Simulation summary

ScTaO4 (space group P-4m2) (at 7.5 GPa) was studied in LAK, where its direction-averaged hole mass mh (harmonic mean) equals 1.125 m0.
Within PBE, Al2GeO5 (space group Pnma) (remark: doubtful) is found to have a direction-averaged hole mass mh (harmonic mean) of 3.526 m0.
Within revTPSS, GeSiO4 (space group Ima2) (at 3 GPa) (remark: doubtful) is found to have a direction-averaged hole mass mh (harmonic mean) of 2.112 m0.
Within PBEsol, Sc2InAlN4 (space group Pmmm) is found to have a direction-averaged hole mass mh (harmonic mean) of 0.385 m0, a GH of 145.3 GPa, a Young's modulus (Voigt–Reuss–Hill average) of 353.9 GPa, a Poisson's ratio νH in the Hill approximation of 0.218 and a longitudinal acoustic velocity (polycrystalline average) of 8.556 km s⁻¹.
Pb2AlNbO6 (space group P4/mmm) was studied in PW91, where its direction-averaged hole mass mh (harmonic mean) equals 0.454 m0.
CuAu-type InGaP2 was studied in PBE+D3, where its direction-averaged hole mass mh (harmonic mean) equals 0.143 m0.
Within PBEsol, cubic CdTe (space group F-43m) is found to have a direction-averaged hole mass mh (harmonic mean) of 0.140 m0. Measurements on it find a hole mass of 0.72 mₑ (of the heavy hole).
SnSi9 (space group I-4) (on the lattice of GeSi9) was studied in LDA, where its direction-averaged hole mass mh (harmonic mean) equals 0.223 m0.
Within LDA+U, CuScSn2O6 (space group R3) (remark: doubtful) is found to have a direction-averaged hole mass mh (harmonic mean) of 2.348 m0.
Within PBE, LuAl3O6 (space group R3) (+1.6% uniaxial strain along [1-100], other dimensions held) (remark: doubtful) is found to have a direction-averaged hole mass mh (harmonic mean) of 2.443 m0.
Al4Se3S (space group P3m1) was studied in PBE+D3(BJ), where its direction-averaged hole mass mh (harmonic mean) equals 0.463 m0.
Within r2SCAN, Cs2LiInCl6 (space group P4/mmm) (+1.6% biaxial strain in the (001) plane) is found to have a direction-averaged hole mass mh (harmonic mean) of 1.905 m0.
Within r2SCAN, anatase-type SnO2 (remark: doubtful) is found to have a direction-averaged hole mass mh (harmonic mean) of 3.366 m0.
Li5SbO (space group F-43m) was studied in PBE, where its direction-averaged hole mass mh (harmonic mean) equals 0.247 m0.
CrO3 (space group Ama2) (+3% uniaxial strain along [100], other dimensions held) was studied in PBE+D3(BJ) (remark: doubtful), where its direction-averaged hole mass mh (harmonic mean) equals 2.546 m0.
In2MnF4 (space group I4/mmm) was studied in PBEsol, where its direction-averaged hole mass mh (harmonic mean) equals 1.147 m0 and its max. atomic spin moment ms equals 4.521 μB.
Within r2SCAN, CdSnO3 (space group Cm) (remark: doubtful) is found to have a direction-averaged hole mass mh (harmonic mean) of 1.901 m0.
In5P4As (space group I-4m2) (+0.75% biaxial strain in the (001) plane) was studied in PBE+D4 (remark: doubtful: the gap is so narrow that the bands may be inverted), where its direction-averaged hole mass mh (harmonic mean) equals 0.066 m0.
Within PBEsol+D3, AuAlSe2 (space group P6_3/mmc) is found to have a direction-averaged hole mass mh (harmonic mean) of 0.478 m0, a C11 of 95.52 GPa, a C12 of 36.13 GPa, a C13 of 43.10 GPa and a C33 of 296.8 GPa.
Within WC, BaK2S2 (space group P-3m1) (+0.5% uniaxial strain along [11-20]) (remark: doubtful) is found to have a direction-averaged hole mass mh (harmonic mean) of 2.496 m0.
CuYCl4 (space group P2/m) was studied in r2SCAN (remark: doubtful), where its direction-averaged hole mass mh (harmonic mean) equals 2.946 m0.
Pb6S5Se (space group P-3m1) was studied in LDA (remark: doubtful), where its direction-averaged hole mass mh (harmonic mean) equals 0.122 m0.
InGa2AlO6 (space group R3) (+3% biaxial strain in the (0001) plane) was studied in PBE (remark: doubtful), where its direction-averaged hole mass mh (harmonic mean) equals 1.706 m0.
InAl7N8 (space group P3m1) was studied in MS2, where its direction-averaged hole mass mh (harmonic mean) equals 0.812 m0.
Pb5SeTe4 (space group R-3m) (-4.5% uniaxial strain along [11-20]) was studied in LAK (remark: doubtful), where its direction-averaged hole mass mh (harmonic mean) equals 0.110 m0.
Within r2SCAN, SnGe2SiO8 (space group C2/m) (-0.5% biaxial strain in the (001) plane) is found to have a direction-averaged hole mass mh (harmonic mean) of 1.387 m0, an energy difference ΔE with respect to the unstrained lattice of 0.758 meV atom⁻¹ and a ⟨σ∥⟩ (tension positive) of -2.184 GPa.
Within LDA, 8H-ZnS (space group P6_3mc) (+1.6% biaxial strain in the (0001) plane, other dimensions held) is found to have a direction-averaged hole mass mh (harmonic mean) of 0.357 m0. Experimentally, unstrained ZnS (phase not stated) has a hole mass of 0.58 m_e.
SnSi5Ge6 (space group P-4m2) (+1.12% shear strain between [110] and [001]) was studied in GLLB-SC, where its direction-averaged hole mass mh (harmonic mean) equals 0.126 m0.
SnPtS4 (space group P3m1) was studied in PBE+D3(BJ), where its direction-averaged hole mass mh (harmonic mean) equals 0.950 m0.
Within PBEsol, ScAlO3 (space group R3c) is found to have a direction-averaged hole mass mh (harmonic mean) of 1.088 m0, a GH of 103.3 GPa, a Young's modulus (Voigt–Reuss–Hill average) of 262.3 GPa, a C11 of 383.4 GPa and a C12 of 178.1 GPa. In experiments on ScAlO3 (perovskite, Pnma), the shear modulus is 140 GPa (isotropic aggregate value).
Within GLLB-SC, GaAl3N4 (space group C2/m) is found to have a direction-averaged hole mass mh (harmonic mean) of 0.598 m0.
Ga2AlNP2 (space group Imm2) was studied in PBE, where its direction-averaged hole mass mh (harmonic mean) equals 0.207 m0, its GH equals 59.22 GPa and its Young's modulus (Voigt–Reuss–Hill average) equals 148.0 GPa.